AgO6V3 (space group #3) | r²SCAN | largest spin moment on one atom 1.660 μB
CrNiAs (space group P-62m) | r²SCAN | largest spin moment on one atom 3.177 μB [measured: ordered moment = 1.25 μB (powder, for Cr, neutron diffraction)]
CaMnO4Sn (space group #74), +3% [100] uniaxial strain | GGA-PBE | largest spin moment on one atom 4.435 μB | energy relative to the unstrained cell 4.703 meV/atom | uniaxial stress, positive in tension 3.615 GPa
CrKSe2 (space group #160) | GGA-PBE | largest spin moment on one atom 3.302 μB